According to r²SCAN+D4, InGaS3 in Cm (+0.75% biaxial strain in the (010) plane) has a calculated band gap of 1.5 eV. In experiments on unstrained InGaS3 (P61), the band gap is 2.73 eV (imaging spectroscopic ellipsometry).